1. MnAgGa2Te4 (I-42m): HSE06 calculated electronic band gap 0.00 eV
2. BeCu2HfTe4 (I-4): PET-MAD-S 1.6 (machine-learned potential) (remark: without LO-TO splitting) ω_max(Γ) 387 cm^-1
3. C5H8Se3 (C2/c): HSE06+D3 me* 2.24 m0
4. MgPb3S4 (C2/m): PET-OMat-S (machine-learned potential) lowest optical phonon frequency at Γ (imaginary shown as negative) 46.12 cm^-1
5. akimotoite (MgSiO3), (11-20) biaxial strain, ε = -1.5%: r²SCAN mean atomic volume 8.6 A^3/atom [expt.: unstrained MgSiO3 (R-3): volume 8.75 Å³/atom (diffraction)]
6. WSeTe (P63mc): r2SCAN+D3(BJ) D_calc 9.465 g cm⁻³, average nearest-neighbor distance ⟨dNN⟩ 2.601 Å, unit-cell edge length a 3.414 Å, unit-cell parameter c 13.57 Å, avg. NN distance at the W site (6 neighbors) 2.628 Å
7. HfSn2S2Se4 (P3m1): rev-vdW-DF2 formation energy from the elements -0.76 eV/atom
8. SrO (P63/mmc), +2% biaxial strain in the (11-20) plane: HSE06 unit-cell edge length a 3.596 Å, unit-cell parameter c 6.331 Å, D_calc 4.930 g cm⁻³, average nearest-neighbor distance ⟨dNN⟩ 2.584 Å, distance from strontium to the closest atom in its first coordination shell 2.584 Å, d_max from Sr to its first coordination shell 2.627 Å [expt.: unstrained SrO (rock-salt, Fm-3m): density 5.1 g/cm³]
9. BaCu2O2 (I41/amd), (001) biaxial strain, ε = +1%: PBEsol mean atomic volume 16.3 A^3/atom [expt.: unstrained BaCu2O2 (I41/amd): volume 16.48 Å³/atom (diffraction)]
10. TaOsAgO6 (P312), +1% biaxial strain in the (0001) plane: r²SCAN calculated electronic band gap 0.00 eV
11. PbGeS2O8 (R-3m): PBEsol me* 0.68 m0
12. MgFePd6 (Cmcm): r²SCAN magnetic moment 0.60 μB/atom
13. WAl4 (I4/m): MACE-MPA-0 (machine-learned potential) mean atomic volume 14.6 A^3/atom
14. SrMg2Nb2O8 (R3m): r²SCAN formation energy from the elements -2.83 eV/atom
15. Mn2AlZn (P4/mmm): PBEsol mean atomic volume 12.5 A^3/atom
16. Ti2FeCu (P4/mmm): HSE06 formation energy from the elements 0.06 eV/atom
17. GeH4 (C2/c), under an applied pressure of 2 GPa: HSE06+D3(BJ) calculated electronic band gap 6.12 eV
18. Nb4Mo3Ru2 (P-3m1): r2SCAN+rVV10 mean atomic volume 16.0 A^3/atom
19. AgGa2S3Cl (Cm): DD-r2SCANH calculated electronic band gap 3.14 eV
20. hcp Ni (P63/mmc): PBEsol+DMFT highest long-lived on-site d-electron moment in the paramagnetic (PM) phase 0.323 Bohr magnetons, largest equal-time local magnetic moment of any d shell 1.040 Bohr magnetons, quasi-particle mass in units of the bare band mass 2.245
21. Cs4Hg2AsSb (Amm2), on the lattice of Cs4Au2AsSb: r²SCAN average DOS within approximately ±0.2 eV of the Fermi level 0.468 states/eV per atom
22. B2 RuGa, (001) biaxial strain, ε = +1.5%: r²SCAN mean atomic volume 13.7 A^3/atom [expt.: unstrained RuGa (Pm-3m): volume 13.64 Å³/atom (diffraction)]
23. MnCoSn (I4mm): WC average DOS within approximately ±0.2 eV of the Fermi level 1.014 states/eV per atom, Fermi velocity averaged over the Fermi surface 2.643 10⁵ m/s, spin polarisation near the Fermi level -54.77 %, largest on-site spin moment 3.095 Bohr magnetons
24. ordered In0.5Al0.5S (I-42d): HSE06 calculated electronic band gap 2.31 eV